Calculated properties

HSEsol predicts that B33 NiTi (Cmcm) (-1% biaxial strain in the (001) plane) has a calculated band gap of 0.00 eV. Experimentally, unstrained NiTi (austenite, Pm-3m) has a band gap of 0 eV (metallic, no gap). HSE06 gives AlBP2 (P3m1) (+1% [11-20] uniaxial strain) a calculated band gap of 1.15 eV. RS-DDH gives aluminium phosphide (AlP) (P4_2/mnm) (ε_biax = +0.5% in the (100) plane) a calculated band gap of 2.51 eV. Experimentally, unstrained AlP (F-43m) has a band gap of 2.45 eV (300 K, indirect). HSE06 gives AlPS3Se (P1) (ε_biax = +1.6% in the (001) plane) a calculated band gap of 3.09 eV. HSE06 predicts that Al2GeSe (I-42d) (in the Al2GeS lattice) has a calculated band gap of 1.64 eV. PBE0 gives Ga3AlPAs3 (P3m1) a calculated band gap of 2.34 eV. HSE06+D3(BJ) gives Ge2SSe3 (Cm) (ε_biax = -1.2% in the (001) plane) a calculated band gap of 1.85 eV. vdW-DF-cx predicts that NaAsSe2 (R-3m) has a calculated band gap of 0.77 eV. In experiments on NaAsSe2 (Pc), the band gap is 1.75 eV (powder, optical absorption edge). PBEsol gives In2Ga3P4As (Imm2) a calculated band gap of 0.84 eV. HSE03 gives RuSbAs (P2_1/c) a calculated band gap of 0.00 eV. HSE06 predicts that TaTiNbAu (P4mm) (in the HfTiNbAu lattice) has a calculated band gap of 0.00 eV. HSEsol predicts that Sn2CGe (P6_3mc) has a calculated band gap of 0.00 eV. PBEsol gives HgZn3Se4 (P-43m) a calculated band gap of 0.57 eV. rVV10 predicts that HfTe2Se (P2_1/m) has a calculated band gap of 0.00 eV. SCAN predicts that Mg2RuCd (Imm2) (in the Mg2RuIn lattice) has a calculated band gap of 0.00 eV. HSE12 predicts that SnSi3 (P-4m2) (under an applied pressure of 0.5 GPa) has a calculated band gap of 0.94 eV.